DFT results

Within r2SCAN, monoclinic La4C4S3O (Cm, no. 8) is found to have a total (electronic + ionic) dielectric constant of 16.6.

In the lab, GeO2 (P42/mnm) shows a static permittivity of 14.5 (single crystal, in the basal plane, infrared reflectance). Within r2SCAN+D3(BJ)-ATM, rutile germanium dioxide is found to have a total (electronic + ionic) dielectric constant of 12.8.

monoclinic Cs3LaY2S6 (Cm, no. 8) (using the Cs3LaSc2S6 cell parameters) was studied in r2SCAN, where its total (electronic + ionic) dielectric constant equals 10.8.

hexagonal CsLaO2 (P6_3/mmc, no. 194) was studied in r2SCAN, where its total (electronic + ionic) dielectric constant equals 20.2.

Measurements on unstrained Sc2O3 (phase not stated) find a static permittivity of 14 (single crystal, 298 K, 50 Hz to 50 kHz). Within r2SCAN, B-type scandium oxide (C2/m, no. 12) (uniaxial strain ε = +0.75% along [001]) is found to have a total (electronic + ionic) dielectric constant of 23.5.

tetragonal LiZnPO4 (lithium zinc phosphate) (I-4, no. 82) (uniaxial strain ε = +1% along [100]) was studied in PBEsol, where its total (electronic + ionic) dielectric constant equals 5.9.

When Ba(La0.5Ta0.5)O3 (alloy) is measured, the static permittivity is 37 (ceramic, microwave). Ba2LaTaO6 (R-3) was studied in r2SCAN (remark: doubtful: two programs disagree under PBEsol), where its total (electronic + ionic) dielectric constant equals 44.7.

Within PBEsol, orthorhombic Rb2PdSe2 (Immm, no. 71) (using the Cs2PdSe2 cell parameters) (remark: doubtful) is found to have a total (electronic + ionic) dielectric constant of 12.2.

rhombohedral CsNa2YCl6 (R3, no. 146) was studied in PBEsol, where its total (electronic + ionic) dielectric constant equals 6.6.

rhombohedral ordered In2Si0.5Ge1.5O7 (R-3m, no. 166) was studied in r2SCAN, where its total (electronic + ionic) dielectric constant equals 21.6.

SrPdO3 (P63mc) was studied in r2SCAN, where its total (electronic + ionic) dielectric constant equals 14.7.

Within PBEsol, CdIn2SiP4 (I-42m) (remark: doubtful) is found to have a total (electronic + ionic) dielectric constant of 14.0.

Within PBEsol, trigonal HfSn2O6 (P-31m, no. 162) is found to have a total (electronic + ionic) dielectric constant of 17.4.

rhombohedral Cs3WO3F3 (R3, no. 146) was studied in PBEsol, where its total (electronic + ionic) dielectric constant equals 9.4.

Within PBEsol, hexagonal KInO2 (P6_3/mmc, no. 194) is found to have a total (electronic + ionic) dielectric constant of 10.4.

Experimentally, unstrained ZnSe (F-43m) has a static permittivity of 9.2 (300 K). Within PBEsol, hexagonal ZnSe (zinc selenide) (P6_3mc, no. 186) (using the ZnS cell parameters) is found to have a total (electronic + ionic) dielectric constant of 8.8.